## Ag2SiSn (P4/mmm), on the lattice of Ag2GaSn
DFT-r2SCAN results
mean nearest-neighbour distance: 3.003 Å
average of the 12 shortest interatomic distances from the Si site: 3.016 Å

## potassium vanadium iodide (KVI3) (P63/mmc, No. 194)
MACE-MPA-0 (machine-learned potential) results
remark: not the ground state
formation energy from the elements: -0.98 eV/atom

## Y2SSe2 (R-3m, No. 166)
DFT (LDA) results
remark: without LO-TO splitting
highest Γ-point phonon frequency: 271 cm-1

## PrIrPt (Imma), -1% uniaxial strain along [100]
vdW-DF-cx+U+SOC results
near-Fermi-level density of states (DOS, window half-width ≈ 0.2 eV): 0.620 states/eV per atom
max. atomic spin moment m_s: 1.901 Bohr magnetons
maximum magnitude of the site-projected orbital moment: 1.093 Bohr magnetons

## Ga2PN (P4/mmm, No. 123), +1.2% isotropic strain within the (001) plane
OFR2 results
V/N: 13.5 Å³/atom

## GaAl5P5As (Cm)
mBJ results
hole effective mass m_h* harmonically averaged over directions: 0.417 mₑ

## intermetallic CaHfPt2 (P4/mmm, No. 123)
DFT-r2SCAN results
V/N: 20.0 Å³/atom

## InAl3N2P2 (P3m1), on the lattice of GaAl3N2P2
HISS results
remark: without LO-TO splitting
highest Γ-point phonon frequency: 803 cm-1

## Be2Si2PAs3 (C2)
r2SCAN+D4 results
electron band mass: 0.38 mₑ

## zinc-blende gallium arsenide, [001]–[110] shear strain: +2.25%
DFT-HSE06 results
remark: without LO-TO splitting
highest Γ-point phonon frequency: 271 cm-1
measured: unstrained GaAs (F-43m): highest zone-centre phonon = 269 cm⁻¹ (far-infrared ellipsometry)

## ZrRuZnIn (F-43m)
DFT-HSE06 results
remark: doubtful: it includes the strain energy of another functional's geometry
formation energy from the elements: -0.31 eV/atom

## intermetallic Cu10CoNi (I4/mmm, No. 139)
DFT-r2SCAN results
V/N: 11.4 Å³/atom

## sodium lithium oxide (NaLiO2) (P63/mmc, No. 194)
DFT-r2SCAN results
electron band mass: 0.59 mₑ

## SrNiGeZn2 (Cmcm)
DFT-HSE06 results
remark: doubtful
near-Fermi-level density of states (DOS, window half-width ≈ 0.2 eV): 0.303 states/eV per atom

## intermetallic TaW3 (P2/m, No. 10)
DFT-r2SCAN results
intrinsic resistivity at 300 K: 4.5 μΩ cm

## barium silver zinc arsenide (BaAgZnAs2) (I-4m2, No. 119)
DFT-PBEsol results
elastic stiffness coefficient c33: 70.21 GPa
elastic stiffness coefficient c44: 17.13 GPa
isotropically averaged Drude plasma energy: 3.807 eV
free-carrier plasma energy in the ab plane: 3.254 eV
intraband plasma energy for polarisation parallel to the c axis: 4.723 eV
direction-averaged ρλ: 21.57 10⁻¹⁶ Ω m²

## GeSiC2 (P-6m2, No. 187), P = 4.5 GPa
HSE06+D3(BJ) results
theoretical E_gap: 1.90 eV

## intermetallic Mg2Sc2Ni (I4/mmm, No. 139), +1% isotropic strain within the (001) plane
DFT-PBEsol results
near-Fermi-level density of states (DOS, window half-width ≈ 0.2 eV): 0.545 states/eV per atom
total energy per atom referenced to zero strain: 1.110 meV/atom
⟨σ_∥⟩ (tension positive): 1.042 GPa

## palladium nickel fluoride (PdNiF6) (R-3, No. 148), [0001]–[11-20] shear strain: +2.25%
r2SCAN+rVV10 results
magnetic moment per atom: 0.25 μB per atom
measured: unstrained PdNiF6 (LiSbF6 type, R-3): saturation moment per atom = 0.177 μB (4.2 K, magnetization vs 1/H)

## GaAlBN3 (Imm2, No. 44)
DFT-PBEsol results
speed of sound (longitudinal, polycrystalline): 9.706 km/s
polycrystalline transverse sound velocity: 5.625 km/s
Debye temperature from elastic wave velocities: 890.9 K

## Rb2KTcO4 (I-4)
MACE-MPA-0 (machine-learned potential) results
V/N: 21.5 Å³/atom

## K2CaZn2Te4 (C2/m)
MACE-MPA-0 (machine-learned potential) results
V/N: 34.2 Å³/atom

## roquesite (copper indium sulfide)
DFT-r2SCAN results
V/N: 21.2 Å³/atom
measured: volume = 21.20 Å³/atom (diffraction)

## intermetallic LaCu4Ga (Cmmm, No. 65)
DFT-PBEsol results
theoretical E_gap: 0.00 eV